Calculated properties

compound	symmetry	system	theory	remark	result	observed
TiNi3 intermetallic	#59	-	DFT-HSE06	-	calculated VBM–CBM gap 0.00 eV	-
H-type La2Si2O7	P-1	+0.75% uniaxial strain along [010]	DFT-r2SCAN	-	distance from Si to its farthest first-shell neighbor 1.670 angstrom; average transverse strain -0.109 %	-
InBO3	#167	constrained to the FeBO3 lattice	DFT-PBEsol	-	directionally averaged hole effective mass (harmonic mean) 1.289 m_0	-
BaCaTi2O6 (barium calcium titanium oxide)	#25	-1.2% biaxial strain parallel to (100)	PBE0+SOC	-	calculated VBM–CBM gap 4.38 eV	-
HgF	I4/mmm	-	r²SCAN+D3(BJ)	-	V/N 18.0 A^3/atom	volume 18.25 Å³/atom (diffraction)
SiBiS	#12	constrained to the GeBiS lattice	rev-vdW-DF2	-	electronic density of states near the Fermi level (within about 0.2 eV) 0.163 states/eV per atom	-
MnNi7	R-3m	on the lattice of MnPd7	DFT-r2SCAN	-	electronic density of states near the Fermi level (within about 0.4 eV) 1.011 states/eV per atom; degree of spin polarisation around EF -64.25 %; highest spin moment of any atom 4.476 μB	-
ScPt2Ga	Cmcm	-	DFT-PBEsol	-	V/N 16.2 A^3/atom	-
Zr3In	P63/mmc	-	MS1	-	V/N 22.3 A^3/atom	Zr3In (Pm-3m): volume 22.18 Å³/atom (diffraction)
Zn7HgSe7Te	#156	-	DFT-PBEsol	-	V/N 23.9 A^3/atom	-
Ca2LaLuCu2Se6	Pm	-	SevenNet-l3i5 (machine-learned potential)	-	lowest optical-branch frequency at the BZ center (negative for an imaginary mode) 42.27 cm⁻¹	-
Pt4NiCu5 intermetallic	#12	-	BEEF-vdW	-	total magnetic moment per atom 0.10 Bohr magnetons per atom	-
SrSc2InGe	I4mm	-	PET-OMAD-S (machine-learned potential)	-	Voigt–Reuss–Hill shear modulus 23.39 GPa; Young's modulus (Voigt–Reuss–Hill average) 60.38 GPa; C11 60.56 GPa; C12 36.14 GPa; C13 39.50 GPa; C33 90.05 GPa	-
CdSnO3	R32	-	DFT-r2SCAN	-	electron band mass 0.19 m_0	-
EuS2 (europium sulfide)	#14	-	DFT-PBEsol	-	crystallographic density Dx 5.862 g/cm^3; average nearest-neighbor distance 2.556 angstrom; unit-cell parameter a 8.076 angstrom; lattice parameter b 3.923 angstrom; c 7.729 angstrom; conventional unit-cell parameter β 90.21 degrees	a = 7.944 Å (single crystal, 293 K, single-crystal X-ray diffraction, on the paper's own axes)
BaZnIn intermetallic	#194	-	DFT-PBEsol	-	V/N 29.2 A^3/atom	-
LiYbTe2 (lithium ytterbium telluride)	#74	-	DFT-r2SCAN	4f levels left out	calculated VBM–CBM gap 0.80 eV	-
CsRbK4I6	C2/m	-	PET-OMat-S (machine-learned potential)	-	E_f -1.61 eV/atom	-
Zr2TiVS8 (zirconium titanium vanadium sulfide)	#164	-	r²SCAN+D3(BJ)	-	unit-cell parameter a 3.520 angstrom; c 22.87 angstrom; crystallographic density Dx 3.639 g/cm^3; average nearest-neighbor distance 2.481 angstrom	-
Zn2Hg3Te5	I-4m2	-	PET-OMat-S+D3(BJ) (machine-learned potential)	-	C44 22.68 GPa; Poisson's ratio νH in the Hill approximation 0.339; longitudinal sound speed in the polycrystalline material 2.978 km s⁻¹; vt (polycrystal) 1.471 km s⁻¹; Debye temperature derived from elastic moduli 154.5 K	-
NbWSe2Te2	#156	-	rev-vdW-DF2	doubtful: the average over energy may be far from the value at the Fermi level itself, and can even change the other way	electronic density of states near the Fermi level (within about 0.4 eV) 0.498 states/eV per atom	-
BaPdRuGe2 (barium palladium ruthenium germanide)	#119	constrained to the CaPdRuGe2 lattice	OFR2	-	electronic density of states near the Fermi level (within about 0.2 eV) 0.453 states/eV per atom	-
KSn2As2 (potassium tin arsenide)	#166	-	PET-MAD-S 1.6 (machine-learned potential)	-	C44 16.18 GPa; Poisson's ratio νH in the Hill approximation 0.287; longitudinal sound speed in the polycrystalline material 3.474 km s⁻¹; vt (polycrystal) 1.899 km s⁻¹; Debye temperature derived from elastic moduli 207.2 K	-
ordered Sn1.5Si1.5N4	#5	+1.5% strain applied along the [001] axis	PET-OMat-S+D3(BJ) (machine-learned potential)	-	ΔE vs. the undeformed cell 1.238 meV atom⁻¹; uniaxial stress (+ tensile, − compressive) 2.229 GPa	-
Sn2ZrS4Te2	P-3m1	at 4 GPa	r²SCAN+rVV10	-	change in cell volume -9.412 %	-
Ca2Sn intermetallic	#62	-	DFT-HSE06	-	calculated VBM–CBM gap 0.40 eV	band gap 0.9 eV (298 K, from conductivity slope or optical absorption edge, not stated which)
AgNaZnSiTe4	I-4	-	PET-MAD-S 1.6 (machine-learned potential)	without LO-TO splitting	highest Γ-point phonon frequency 349 cm⁻¹	-
Li2MgCdBi2	P-4m2	-	MACE-MPA-0+D3(BJ) (machine-learned potential)	-	V/N 25.2 A^3/atom	-
Co3Cd2	P4/mmm	-	DFT-PBEsol	-	E_f 0.33 eV/atom	-
PdCoPt2 intermetallic	#123	-	DFT (LDA)	-	total magnetic moment per atom 0.70 Bohr magnetons per atom	-
ScTe3	Cmcm	-	r²SCAN+D3(BJ)	-	electronic density of states near the Fermi level (within about 0.2 eV) 0.218 states/eV per atom	-
Be2Sn2P3Bi	#5	-	DFT-PBEsol	-	Debye temperature derived from elastic moduli 331.1 K	-